At the PBEsol level, lithium aluminum nitride (#141) (remark: without LO-TO splitting) shows a highest-frequency Γ mode without LO–TO splitting of 975 cm-1. According to rigid-ion Morse (force field), TiZr2O6 (#71) (P = 6 GPa) (remark: without LO-TO splitting) has a highest-frequency Γ mode without LO–TO splitting of 884 cm-1. At the PET-OMat-S (machine-learned potential) level, Cd5MgS2Se4 (#156) (remark: without LO-TO splitting) shows a highest-frequency Γ mode without LO–TO splitting of 289 cm-1. At the MACE-MPA-0 (machine-learned potential) level, InAlPSb (#156) (remark: without LO-TO splitting) shows a highest-frequency Γ mode without LO–TO splitting of 398 cm-1. According to MACE-MPA-0 (machine-learned potential), MgCdMn2O4 (#6) (remark: without LO-TO splitting) has a highest-frequency Γ mode without LO–TO splitting of 483 cm-1. According to PET-OMAD-S (machine-learned potential), Ba2ZnTeO6 (#225) (-1% (001) biaxial strain) (remark: without LO-TO splitting) has a highest-frequency Γ mode without LO–TO splitting of 673 cm-1. According to PET-OMAD-S+D3(BJ) (machine-learned potential), CuI (P4/nmm) (+2% uniaxial strain along [110]) (remark: without LO-TO splitting) has a highest-frequency Γ mode without LO–TO splitting of 176 cm-1. In the lab, unstrained CuI (zinc blende (gamma), F-43m) shows a highest zone-centre phonon of 133.3 cm⁻¹ (single crystal, 10 K, first-order Raman scattering). At the SCAN level, wurtzite cadmium selenide (#186) (ε_[0001] = +2%, uniaxial) (remark: doubtful: the differences between the cells may be largely numerical noise or rounding; without LO-TO splitting) shows a highest-frequency Γ mode without LO–TO splitting of 185 cm-1. According to PET-OMat-S+D3(BJ) (machine-learned potential), InGa3Se3S (#156) (-2% (0001) biaxial strain) (remark: without LO-TO splitting) has a highest-frequency Γ mode without LO–TO splitting of 322 cm-1. According to PET-OMat-S (machine-learned potential), Sc5In2N7 (I4/mmm) (remark: without LO-TO splitting) has a highest-frequency Γ mode without LO–TO splitting of 609 cm-1. According to PET-MAD-S 1.6+D3(BJ) (machine-learned potential), MoSTe (R3m) (remark: without LO-TO splitting) has a highest-frequency Γ mode without LO–TO splitting of 390 cm-1. According to PBEsol, ordered Cs0.5Rb0.5F (#123) (remark: without LO-TO splitting) has a highest-frequency Γ mode without LO–TO splitting of 172 cm-1.